| crystal | space group | case | experimental value | functional | remark | highest-frequency Γ mode without LO–TO splitting [cm^-1] |
|---|---|---|---|---|---|---|
| Pd<sub>2</sub>W | Immm, no. 71 | +2% equibiaxial strain in (001) | - | PET-MAD-S 1.6 (machine-learned potential) | without LO-TO splitting | 227 |
| In<sub>3</sub>Ru | P4<sub>2</sub>/mnm, no. 136 | - | - | PET-OMAD-S+D3(BJ) (machine-learned potential) | without LO-TO splitting | 266 |
| Si5C3Ge2 | I-4m2 | -0.8% biaxial strain in the (001) plane | - | PET-OMAD-S (machine-learned potential) | without LO-TO splitting | 732 |
| AlMgBa<sub>4</sub> | P4/mmm, no. 123 | - | - | SevenNet-0 (machine-learned potential) | without LO-TO splitting | 152 |
| In2Ga2PAs3 | R3m | - | - | DFT-PBEsol | without LO-TO splitting | 318 |
| Zn<sub>2</sub>RhY<sub>3</sub> | P4/mmm, no. 123 | - | - | DFT (r2SCAN) | without LO-TO splitting | 188 |
| Ge<sub>2</sub>S<sub>3</sub>Se | Pm, no. 6 | +2% equibiaxial strain in (100) | - | rVV10 | without LO-TO splitting | 328 |
| ZrCu<sub>2</sub>P<sub>2</sub> | P-3m1, no. 164 | ε_[0001] = +1.5%, uniaxial | - | DFT-PBEsol | without LO-TO splitting | 348 |
| TeO2 | Fdd2 | at 5 GPa | TeO2 (P43212) at ambient pressure: highest zone-centre phonon = 786 cm⁻¹ (single crystal, 85 K, Raman scattering) | DFT (r2SCAN) | without LO-TO splitting | 758 |
| Ga<sub>2</sub>In<sub>5</sub>Sb<sub>3</sub>As<sub>4</sub> | R3m, no. 160 | ε_[0001] = -2.4%, uniaxial | - | DFT (r2SCAN) | without LO-TO splitting | 254 |
| TaRh5 | Cmmm | - | - | DFT-PBEsol | without LO-TO splitting | 249 |
| HgAlSF | P3m1 | - | - | PET-MAD-S 1.6+D3(BJ) (machine-learned potential) | without LO-TO splitting | 838 |